Calculated properties

LDA (VWN) gives a (110)-oriented surface of PbFeRu2 in Fm-3m, cubic (11.0 Å film) (remark: doubtful: it includes the strain energy of another functional's geometry) a surface energy of 1.76 J/m2.
PET-OMat-S (machine-learned potential) gives the (0001) surface of C40 VSi2 in P6422 (6.4 Å film) a surface energy of 1.99 J/m2.
WC predicts that a (110)-oriented surface of zinc blende BiIn (7.3 Å film) (remark: doubtful) has a work function of 4.03 eV.
revPBE predicts that a substitutional In impurity at the Sn site (site 2 of 2) in ordered Sn0.75Ge0.25O2 in Immm, orthorhombic (1 in 6) (remark: doubtful: it includes the strain energy of another functional's geometry) has a substitution energy of 2.13 eV.
SCAN gives Zn2Ge2AsP3 in C2 (remark: doubtful: it includes the strain energy of another functional's geometry) a formation energy of -0.24 eV/atom.
PBEsol predicts that ordered Zn0.5Cd0.5S in P-4m2, tetragonal has a shear modulus (Hill average) of 24.09 GPa, a Young's modulus (Hill average) of 64.83 GPa, an energy of mixing from CdS and ZnS in the F-43m structure of 16.12 meV/atom, a Poisson's ratio (Hill average) of 0.345, a longitudinal speed of sound in a polycrystal of 4.708 km/s and a transverse speed of sound in a polycrystal of 2.288 km/s.
LDA gives the (11-20) surface of Sc3AlN4 in R-3m (4.7 Å film) an ionization potential of 3.43 eV.
rVV10 gives CdPbTe2 in P6_3mc, hexagonal a calculated band gap of 0.60 eV.
PBEsol gives a (001)-oriented surface of cristobalite-type GeO2 in P4_12_12, tetragonal (9.0 Å film) a surface energy of 1.61 J/m2.
PBE0@PBE gives a sheet of ordered SnS1.5Se0.5 in Cm, monoclinic (2 layers) (remark: doubtful) an ionization potential of 7.01 eV.
SevenNet-l3i5 (machine-learned potential) gives Sr in Fm-3m, cubic a shear modulus (Hill average) of 6.76 GPa, a Young's modulus (Hill average) of 16.56 GPa, an elastic constant C11 of 14.24 GPa, an elastic constant C12 of 7.95 GPa, an elastic constant C44 of 11.21 GPa and a Poisson's ratio (Hill average) of 0.225. As measured, it has a shear modulus of 6.2 GPa (α (fcc)), a Young's modulus of 16 GPa (fcc), a C11 of 14.7 GPa (single crystal, 298 K), a C12 of 12.04 GPa (from measured phonon spectra), a C44 of 9.9 GPa (from measured phonon spectra) and a Poisson's ratio of 0.28 (fcc, polycrystal).
PET-MAD-S 1.6 (machine-learned potential) gives the (10-10) surface of CsCdBr3 in P63/mmc (19.8 Å film) a surface energy of 0.11 J/m2.
HSE06@PBE predicts that the (010) surface of AlBN2 in Cm (4.0 Å film) has a calculated band gap of 2.46 eV.
rSCAN predicts that a (10-10)-oriented surface of h-MgO (18.3 Å film) has a calculated smallest direct gap of 3.634 eV. When bulk MgO (Fm-3m) is measured, the band gap is 8.0 eV (probably optical gap).
r2SCAN gives a (100)-oriented surface of MoW2Ge2Si4 in Fmm2, orthorhombic (4.6 Å film) a density of states within about 0.2 eV of the Fermi level of 0.507 states/eV per atom.
r²SCAN+SOC predicts that a (11-20)-oriented surface of Al2YSi2 in P-3m1, trigonal (6.3 Å film) has a density of states at the Fermi level of 0.305 states/eV per atom.
PBE gives a neutral Ga vacancy in Nb2GaC MAX phase in P63/mmc (32-atom cell) a mean outward shift of the defect site's first shell of neighbours of -0.013 Å and a largest shift of a host atom of 0.080 Å.
PBEsol predicts that SnGe2O6 in C2 has a volume of 14.7 Å³/atom.
PBE predicts that Sb2STe2 in C2/m, monoclinic has a lattice constant a of 21.46 Å, a lattice constant b of 4.199 Å, a lattice constant c of 7.226 Å, a density of 5.436 g/cm³, a mean distance to the nearest neighbour of 2.838 Å and a β of the conventional cell of 95.15 °.
HSE06@PBE gives a (100)-oriented surface of ordered In0.6Al0.4As in Imm2, orthorhombic (4.2 Å film) an ionization potential of 5.71 eV.
MEAM (force field) gives Ni2FeMn in P4/mmm, tetragonal (remark: doubtful: it relaxed to a cell whose proportions differ from the given one's by over 8%; without LO-TO splitting) a highest zone-center phonon of 267 cm-1.
rev-vdW-DF2 gives a sheet of MoSeTe in P6_3mc, hexagonal (1 layer) (remark: doubtful) an electron affinity of 3.64 eV.
PBEsol gives Zn2SSe in R3m a lattice constant a of 3.883 Å, a lattice constant c of 19.04 Å, a density of 4.845 g/cm³, a mean distance to the nearest neighbour of 2.348 Å and a shortest distance between two atoms of 2.315 Å.
vdW-DF-cx predicts that a (10-11) film of Zn2CaSb2 (about 14 Å thick) has an electron affinity of 3.46 eV.